Calculated properties

In the lab, AlP (F-43m) shows a smallest direct gap of 3.58 eV (zincblende, 300 K) and a density of 2.401 g/cm³ (zincblende). Calculations on cubic aluminum monophosphide with HSE yield a computed min. direct gap of 4.16 eV, a D_calc of 2.34 g/cm³ and an E_compound − E_competing phases of -567 meV/atom.
Calculations on orthorhombic distrontium silicide with HSE yield a computed min. direct gap of 0.82 eV.
Measurements on Cs3BAs2 (monoclinic) find a band gap of 1.8 eV (single crystal). Calculations on Cs3BAs2 (C2/c, no. 15) with HSE yield a computed min. direct gap of 2.39 eV and a computed energy gap including spin-orbit interaction of 2.26 eV.
Calculations on Hf2MoO6 (P-1, no. 2) with r2SCAN+U yield a computed min. direct gap of 1.57 eV.
Calculations on GeSi2Se6 (C2/c, no. 15) with HSE yield a computed min. direct gap of 2.05 eV and a computed energy gap including spin-orbit interaction of 2.06 eV.
Calculations on SmNpO4 (Fddd) with r²SCAN (remark: 4f levels left out) yield a computed min. direct gap of 1.05 eV.
With HSE, we obtain for scandium metaphosphate (Cc, no. 9) a computed min. direct gap of 7.51 eV.
Experimentally, LaRhO3 (Pnma) has a band gap of 1.35 eV and a band gap of 1.6 eV. Calculations on lanthanum rhodium oxide (Pnma, no. 62) with HSE yield a computed min. direct gap of 2.14 eV and a computed energy gap including spin-orbit interaction of 2.12 eV.
With HSE, we obtain for barium tritelluride (P-421m, no. 113) a computed min. direct gap of 1.59 eV.
Calculations on LiInSi2O6 (C2/c) with HSE yield a computed min. direct gap of 5.93 eV.
Calculations on MgSiAsP (Cc, no. 9) with HSE yield a computed min. direct gap of 1.86 eV.
Calculations on Mn2Ti3Sn(PO4)6 (R3, no. 146) with HSE yield a computed min. direct gap of 1.62 eV, a D_calc of 3.44 g/cm³ and an E_compound − E_competing phases of 21 meV/atom.
Calculations on Ag2PdP2O7 (C2/c, no. 15) with HSE yield a computed min. direct gap of 3.34 eV.
Calculations on Ca6MoO8 (Fm-3m) with r2SCAN+rVV10 yield a computed min. direct gap of 0.51 eV.
Experiment gives GaAl2N3 (alloy, P63mc) a band gap of 4.87 eV (film, optical transmittance and reflectance). With HSE, we obtain for GaAl2N3 (Cm, no. 8) a computed min. direct gap of 4.68 eV.
With HSE, we obtain for HfWO4 (P2/c) a computed min. direct gap of 1.67 eV and a computed energy gap including spin-orbit interaction of 1.37 eV.
With HSE, we obtain for Ba3PbCl8 (Pm, no. 6) a computed min. direct gap of 5.13 eV and a computed energy gap including spin-orbit interaction of 4.30 eV.
With HSE, we obtain for TlYSe2 (R-3m, no. 166) a computed min. direct gap of 2.58 eV.
With HSE, we obtain for Hf2TiO6 (P42/mnm) a computed min. direct gap of 4.36 eV.
As measured, B4C (R-3m) has a band gap of 2.09 eV (boron carbide, exact stoichiometry not stated; later revised value). Calculations on tetraboron carbide (Cm, no. 8) with HSE yield a computed min. direct gap of 4.14 eV.
With HSE, we obtain for NbV3O8 (Cm) a computed min. direct gap of 1.71 eV.
Calculations on Cs2TeSe4 (C2/m, no. 12) with HSE yield a computed min. direct gap of 1.88 eV and a computed energy gap including spin-orbit interaction of 1.63 eV.
Calculations on InAsTe (Pnma, no. 62) with HSE yield a computed min. direct gap of 0.77 eV.
Calculations on RaBiO2Cl (Cmcm, no. 63) with HSE yield a computed min. direct gap of 4.19 eV.
In the lab, MnGa2Se4 (I-4) shows a band gap of 2.5 eV (single crystal, 298 K, optical absorption edge). With HSE, we obtain for defect chalcopyrite manganese selenogallate a computed min. direct gap of 2.76 eV.
Calculations on AlSiTe (R-3m, no. 166) with HSE yield a computed min. direct gap of 1.88 eV and a computed energy gap including spin-orbit interaction of 1.40 eV.
Measurements on Sb2O3 (Pccn) find an optical gap of 3.32 eV (taking the transition as direct, at an unstated temperature, by diffuse reflectance, on a powder). Calculations on α-diantimony trioxide with HSE yield a computed min. direct gap of 4.35 eV.
Calculations on (SeOF3)(PF6) (Pnma, no. 62) with HSE06+D3 yield a computed min. direct gap of 4.37 eV, a D_calc of 3.09 g/cm³ and an E_compound − E_competing phases of 150 meV/atom.
With HSE, we obtain for LiYRuH6 (F-43m) a computed min. direct gap of 4.09 eV.
Calculations on glaserite-type tripotassium sodium diselenate (P-3m1, no. 164) with HSE yield a computed min. direct gap of 5.96 eV.
Calculations on half-Heusler ZrPdPb (F-43m) with r2SCANh yield a computed min. direct gap of 1.62 eV, a D_calc of 10.16 g/cm³ and an E_compound − E_competing phases of -137 meV/atom.
With HSE, we obtain for BaLaF5 (C2/c, no. 15) a computed min. direct gap of 9.36 eV.